h-BN, initial structure: P63/mmc by rev-vdW-DF2 => calculated E<sub>g</sub> 3.49 eV [experiment: band gap = 6.4 eV (hexagonal, approximate)]
Y<sub>2</sub>ScGaN<sub>4</sub> (space group R-3m) by PBE0 => calculated E<sub>g</sub> 2.21 eV
Al2SbAs (space group R3m), -1.6% biaxial strain in the (0001) plane by PBE => calculated E<sub>g</sub> 0.43 eV
LiBiO<sub>3</sub> (space group R3c) by HSE06@PBE => calculated E<sub>g</sub> 1.75 eV [experiment: LiBiO3 (Pccn): optical gap = 1.7 eV (diffuse reflectance)]
ordered Cd<sub>0.5</sub>Zn<sub>0.5</sub>Se (space group R3m), +4.5% (0001) biaxial strain by PW91 => calculated E<sub>g</sub> 0.59 eV [experiment: unstrained Cd0.5Zn0.5Se (alloy, F-43m): band gap = 2.1 eV (experimental value quoted from Adachi's 2009 compilation)]
SnSiO4 (space group C2), at 1.5 GPa by PBE0@PBE => calculated E<sub>g</sub> 5.42 eV
LaYTe<sub>3</sub> (space group P3m1) by GW (G₀W₀@PBE) => calculated E<sub>g</sub> 1.30 eV
ordered WS<sub>0.5</sub>Se<sub>1.5</sub> (space group C2/m) by HSE06@PBE => calculated E<sub>g</sub> 1.36 eV
TiWAs<sub>2</sub> (space group Imm2), (010) biaxial strain, ε<sub>∥</sub> = +1%, ε<sub>⊥</sub> = 0 by HSEsol => calculated E<sub>g</sub> 0.00 eV
BaHg<sub>2</sub>As<sub>2</sub> (space group I4/mmm), +1.2% [110] uniaxial strain by PBEsol => calculated E<sub>g</sub> 0.00 eV
TiZrCrN<sub>3</sub> (space group I4mm) by HSE06 => calculated E<sub>g</sub> 0.00 eV
CuAu-I Al<sub>0.5</sub>Ga<sub>0.5</sub>As by HSE06 => calculated E<sub>g</sub> 1.96 eV